Calculated properties

r2SCAN+rVV10 predicts that Zn2GeSe4 [I-4] has a highest vibration at Γ, without the longitudinal shift of 289 cm⁻¹, a strongest Raman line between 120 and 400 cm⁻¹ of 208 cm⁻¹, a scattering efficiency of the strongest Raman line between 120 and 400 cm⁻¹ of 4655.7 10⁻⁹ per cm and steradian, a share of the strongest Raman line between 120 and 400 cm⁻¹ in the spectrum's area of 39 % and a scattering efficiency of all the Raman lines between 120 and 400 cm⁻¹, longitudinal ones aside of 9075.2 10⁻⁹ per cm and steradian. r2SCAN+rVV10 gives ZnN4H8Cl2 [C2/m] a highest vibration at Γ, without the longitudinal shift of 3449 cm⁻¹, a strongest Raman line between 120 and 400 cm⁻¹ of 166 cm⁻¹, a scattering efficiency of the strongest Raman line between 120 and 400 cm⁻¹ of 32.2 10⁻⁹ per cm and steradian, a share of the strongest Raman line between 120 and 400 cm⁻¹ in the spectrum's area of 6 % and a scattering efficiency of all the Raman lines between 120 and 400 cm⁻¹, longitudinal ones aside of 109.9 10⁻⁹ per cm and steradian. r2SCAN+rVV10 gives Th2TlH4 [I4/mcm] a highest vibration at Γ, without the longitudinal shift of 1294 cm⁻¹ and a strongest Raman line between 120 and 400 cm⁻¹ of 126 cm⁻¹. r2SCAN+U predicts that Pr2CuFeO6 [P2_1/c] has a highest vibration at Γ, without the longitudinal shift of 593 cm⁻¹, a share of the strongest infrared line in the strength of all of 17 %, a strength of the strongest infrared line of 1778 km/mol per formula unit, a strength per volume of all the infrared lines of 89.01 km/mol per Å³ and a frequency of the strongest infrared line of 327 cm⁻¹. r2SCAN+U predicts that Na2CuP2O7 [C2/c] has a highest vibration at Γ, without the longitudinal shift of 1200 cm⁻¹, a share of the strongest infrared line in the strength of all of 27 %, a strength of the strongest infrared line of 1604 km/mol per formula unit, a strength per volume of all the infrared lines of 39.66 km/mol per Å³ and a frequency of the strongest infrared line of 1033 cm⁻¹. r2SCAN+D4 predicts that Sb4Se3 [Pnma] has a highest vibration at Γ, without the longitudinal shift of 222 cm⁻¹, a frequency of the strongest infrared line of 209 cm⁻¹, a share of the strongest infrared line in the strength of all of 17 %, a strength of the strongest infrared line of 98 km/mol per formula unit and a strength per volume of all the infrared lines of 2.40 km/mol per Å³. r2SCAN meta-GGA gives ScHf3N4 [Cmmm] a highest vibration at Γ, without the longitudinal shift of 544 cm⁻¹, a lowest optical vibration of 120 cm⁻¹ and a frequency of Sc in step with its own copies of 268 cm⁻¹. r2SCAN meta-GGA predicts that DyTiSbO6 [P312] has a highest vibration at Γ, without the longitudinal shift of 693 cm⁻¹, a scattering efficiency of the strongest Raman line between 700 and 1400 cm⁻¹ of 0.0 10⁻⁹ per cm and steradian and a scattering efficiency of all the Raman lines between 700 and 1400 cm⁻¹, longitudinal ones aside of 0.0 10⁻⁹ per cm and steradian. r2SCAN meta-GGA predicts that CaRh2Si [Pnma] has a highest vibration at Γ, without the longitudinal shift of 360 cm⁻¹, a lowest optical vibration of 51 cm⁻¹ and a frequency of Ca in step with its own copies of 205.5 cm⁻¹. r2SCAN meta-GGA predicts that Hf2ZrN4 [Cmcm] has a highest vibration at Γ, without the longitudinal shift of 718 cm⁻¹. r2SCAN meta-GGA gives RuAl2 [I4/mmm] a highest vibration at Γ, without the longitudinal shift of 457 cm⁻¹. r2SCAN meta-GGA gives SrCu4As2 [R-3m] a highest vibration at Γ, without the longitudinal shift of 202 cm⁻¹, a lowest optical vibration of 59 cm⁻¹ and a frequency of Sr in step with its own copies of 112.5 cm⁻¹. r2SCAN meta-GGA predicts that KLiSO4 [Pna2_1] has a highest vibration at Γ, without the longitudinal shift of 1195 cm⁻¹, a strongest Raman line between 700 and 1400 cm⁻¹ of 1001 cm⁻¹, a scattering efficiency of the strongest Raman line between 700 and 1400 cm⁻¹ of 53.4 10⁻⁹ per cm and steradian, a share of the strongest Raman line between 700 and 1400 cm⁻¹ in the spectrum's area of 54 % and a scattering efficiency of all the Raman lines between 700 and 1400 cm⁻¹, longitudinal ones aside of 64.5 10⁻⁹ per cm and steradian. r2SCAN+U predicts that CrNbO4 [I41md] has a highest vibration at Γ, without the longitudinal shift of 828 cm⁻¹, a share of the strongest infrared line in the strength of all of 22 %, a strength of the strongest infrared line of 2043 km/mol per formula unit, a strength per volume of all the infrared lines of 141.78 km/mol per Å³ and a frequency of the strongest infrared line of 337 cm⁻¹. r2SCAN meta-GGA gives CaPrSi3 [P2_1/m] a highest vibration at Γ, without the longitudinal shift of 433 cm⁻¹, a lowest optical vibration of 65 cm⁻¹ and a frequency of Ca in step with its own copies of 161.7 cm⁻¹. r2SCAN meta-GGA gives SrFe2As2 [I4/mmm] a highest vibration at Γ, without the longitudinal shift of 256 cm⁻¹, a lowest optical vibration of 95 cm⁻¹ and a frequency of Sr in step with its own copies of 85.6 cm⁻¹. When SrFe2As2 (I4/mmm) is measured, the highest zone-centre phonon is 264 cm⁻¹ (tetragonal ThCr2Si2 type, 300 K, polarized Raman scattering). r2SCAN meta-GGA predicts that ScRhGe [Pnma] has a highest vibration at Γ, without the longitudinal shift of 280 cm⁻¹, a lowest optical vibration of 91 cm⁻¹ and a root-mean-square frequency of the vibrations of 187.7 cm⁻¹. r2SCAN meta-GGA predicts that Tm2Mn2O7 [Fd-3m] has a highest vibration at Γ, without the longitudinal shift of 737 cm⁻¹. Measurements on it find a highest zone-centre phonon of 597 cm⁻¹ (powder, Raman). r2SCAN meta-GGA predicts that Mg4Nb2O9 [P-3c1] has a highest vibration at Γ, without the longitudinal shift of 807 cm⁻¹, a strongest Raman line between 700 and 1400 cm⁻¹ of 807 cm⁻¹, a scattering efficiency of the strongest Raman line between 700 and 1400 cm⁻¹ of 190.6 10⁻⁹ per cm and steradian, a share of the strongest Raman line between 700 and 1400 cm⁻¹ in the spectrum's area of 39 % and a scattering efficiency of all the Raman lines between 700 and 1400 cm⁻¹, longitudinal ones aside of 190.6 10⁻⁹ per cm and steradian. r2SCAN+rVV10 gives BeHCl [Cmc2_1] a highest vibration at Γ, without the longitudinal shift of 2072 cm⁻¹, a strongest Raman line between 120 and 400 cm⁻¹ of 155 cm⁻¹, a scattering efficiency of the strongest Raman line between 120 and 400 cm⁻¹ of 44.0 10⁻⁹ per cm and steradian, a share of the strongest Raman line between 120 and 400 cm⁻¹ in the spectrum's area of 13 % and a scattering efficiency of all the Raman lines between 120 and 400 cm⁻¹, longitudinal ones aside of 76.2 10⁻⁹ per cm and steradian. r2SCAN+rVV10 predicts that BaMg2In2 [I4/mmm] has a highest vibration at Γ, without the longitudinal shift of 210 cm⁻¹, a lowest optical vibration of 71 cm⁻¹ and a frequency of Ba in step with its own copies of 72.1 cm⁻¹. r2SCAN meta-GGA gives SrCu5Al7 [Imm2] a highest vibration at Γ, without the longitudinal shift of 363 cm⁻¹, a lowest optical vibration of 99 cm⁻¹ and a root-mean-square frequency of the vibrations of 221.7 cm⁻¹. r2SCAN meta-GGA gives YPO4 [P2_1/c] a highest vibration at Γ, without the longitudinal shift of 1113 cm⁻¹, a share of the strongest infrared line between 770 and 1250 cm⁻¹ in the strength of all of 18 %, a strength of the strongest infrared line between 770 and 1250 cm⁻¹ of 846 km/mol per formula unit and a strength per volume of all the infrared lines between 770 and 1250 cm⁻¹ of 40.58 km/mol per Å³. When YPO4 (I41/amd) is measured, the highest zone-centre phonon is 1058 cm⁻¹ (Raman). r2SCAN+U gives BaCu2O3 [Cmmm] a highest vibration at Γ, without the longitudinal shift of 583 cm⁻¹, a share of the strongest infrared line in the strength of all of 36 %, a strength of the strongest infrared line of 1194 km/mol per formula unit, a strength per volume of all the infrared lines of 37.33 km/mol per Å³ and a frequency of the strongest infrared line of 446 cm⁻¹.